According to HSE06, GaAl<sub>2</sub>As<sub>3</sub> (gallium aluminum arsenide) (Immm, #71) has a formation energy of -0.19 eV/atom.
At the PBEsol level, the Zr-V-Ru compound ZrVRu<sub>2</sub> (P4/mmm, #123) shows a formation energy of -0.34 eV/atom.
According to r2SCAN, YGeBi (Cmcm, #63) has a formation energy of -0.66 eV/atom.
According to MACE-MPA-0 (machine-learned potential), SrFe<sub>2</sub>SiP (I4mm, #107) has a formation energy of -0.59 eV/atom.
According to HSE06, the Ca-Rh-Sn compound CaRhSn<sub>3</sub> (I4mm, #107) (remark: doubtful: it includes the strain energy of another functional's geometry) has a formation energy of -0.55 eV/atom.
According to r2SCAN+rVV10, In<sub>3</sub>AlSbAs<sub>3</sub> (Amm2, #38) has a formation energy of -0.35 eV/atom.
According to MACE-MPA-0+D3(BJ) (machine-learned potential), Ag3Co3Se5S (Cm) has a formation energy of -0.24 eV/atom.
According to PBEsol, the Hf-Zr-Mo-Ir compound HfZrMoIr (P4mm, #99) has a formation energy of -0.50 eV/atom.
According to r2SCAN, LiInS2 (P-3m1) has a formation energy of -1.09 eV/atom.
According to SCAN, CaAs<sub>2</sub> (calcium arsenide) (P2<sub>1</sub>/m, #11) (remark: doubtful: it includes the strain energy of another functional's geometry) has a formation energy of -0.84 eV/atom.
At the r2SCAN+SOC level, Cd<sub>3</sub>Hg<sub>3</sub>Se<sub>2</sub>S<sub>4</sub> (Cm, #8) (remark: doubtful: it includes the strain energy of another functional's geometry) shows a formation energy of -0.52 eV/atom.
According to r2SCAN, Pt8Ag (I4/mmm) has a formation energy of 0.01 eV/atom.
According to r2SCAN+SOC, HfTiNbN<sub>3</sub> (hafnium titanium niobium nitride) (I4mm, #107) has a formation energy of -1.66 eV/atom.
According to PBEsol, the Sc-Ta-Al compound ScTa<sub>2</sub>Al<sub>4</sub> (I4/mmm, #139) has a formation energy of -0.34 eV/atom.
At the HSE06 level, PdTe<sub>3</sub>Se<sub>2</sub> (P2/m, #10) shows a formation energy of -0.16 eV/atom.
According to r2SCAN, the Cu-Ga compound Cu<sub>8</sub>Ga (I4/mmm, #139) has a formation energy of -0.04 eV/atom.
At the HSE06 level, HfNiSi (hafnium nickel silicide) (I4/mmm, #139) (remark: doubtful: it includes the strain energy of another functional's geometry) shows a formation energy of -0.83 eV/atom.
According to HSE06, In<sub>4</sub>P<sub>3</sub>Te (Pm-3m, #221) (remark: doubtful: it includes the strain energy of another functional's geometry) has a formation energy of -0.01 eV/atom.
At the r2SCAN level, BeZn<sub>3</sub>Se<sub>3</sub>Te (P3m1, #156) shows a formation energy of -0.72 eV/atom.
According to vdW-DF2, Ti<sub>4</sub>C<sub>3</sub> (titanium carbide) (Cmmm, #65) (remark: doubtful: it includes the strain energy of another functional's geometry) has a formation energy of -0.83 eV/atom.
According to PBEsol, rhombohedral perovskite KNbO<sub>3</sub> has a formation energy of -2.60 eV/atom. Measurements on KNbO3 (orthorhombic perovskite, Amm2) find a formation enthalpy of -1336 kJ/mol, or -2.769 eV/atom (powder, 298 K, oxide melt solution calorimetry with thermochemical cycle).
At the MS2 level, the Ca-Li-Sc-In compound CaLiScIn (F-43m, #216) shows a formation energy of -0.24 eV/atom.
According to PBEsol, LaY<sub>2</sub>Tl<sub>3</sub>S<sub>3</sub>TeSe<sub>2</sub> (Cm, #8) has a formation energy of -1.38 eV/atom.
According to HSE06, LaSc2NS2 (P-3m1) has a formation energy of -1.98 eV/atom.
At the r2SCAN level, YCu<sub>3</sub>P (yttrium copper phosphide) (I4mm, #107) shows a formation energy of -0.59 eV/atom.
According to MACE-MPA-0 (machine-learned potential), RbK3Na2P2 (P3m1) has a formation energy of -0.27 eV/atom.
According to optPBE-vdW, the Y-Au compound YAu<sub>5</sub> (F-43m, #216) has a formation energy of -0.46 eV/atom.
According to r2SCAN, LaTi2InC (P4/mmm) has a formation energy of -0.28 eV/atom.
At the r2SCAN+D3(BJ)-ATM level, the Hf-Rh-Pd-Cu compound HfRhPdCu (Pmmm, #47) shows a formation energy of -0.70 eV/atom.
According to HSE06, the Hf-Pd-Cu compound Hf<sub>2</sub>PdCu<sub>2</sub> (I4/mmm, #139) has a formation energy of -0.29 eV/atom.
According to MS1, Na4Li2PSb (Amm2) (remark: doubtful: it includes the strain energy of another functional's geometry) has a formation energy of -0.46 eV/atom.
According to RPA@r2SCAN, La<sub>2</sub>IrTe (lanthanum iridium telluride) (R-3m, #166) has a formation energy of -1.14 eV/atom.